According to PET-OMat-S (machine-learned potential), AlBAs2 (space group R3m) (at 10 GPa) has a volume of 16.9 Å^3/atom. At the DFT (PBE) level, Zn2SSe (space group P-4m2) shows a volume of 22.4 Å^3/atom. According to optB88-vdW, B1 titanium carbide has a volume of 10.2 Å^3/atom. When it is measured, the volume is 10.13 Å³/atom (diffraction). According to DFT (PBEsol), niobium has a volume of 17.5 Å^3/atom. Experimentally, it has a volume of 18.07 Å³/atom (diffraction). At the PET-OMAD-S (machine-learned potential) level, Ca2AsBr (space group R-3m) shows a volume of 27.3 Å^3/atom. According to PET-OMat-S (machine-learned potential), HgZnSTe (space group R3m) has a volume of 28.2 Å^3/atom. According to DFT-LDA, O1-lithium titanium disulfide (-0.8% biaxial strain in the (11-20) plane) has a volume of 14.6 Å^3/atom. Experiment gives unstrained LiTiS2 (P-3m1) a volume of 16.03 Å³/atom (diffraction). According to DFT (PBEsol), B11 ZrAg (+1.2% uniaxial strain along [110]) has a volume of 19.5 Å^3/atom. Experiment gives unstrained ZrAg (P4/nmm) a volume of 19.85 Å³/atom (diffraction).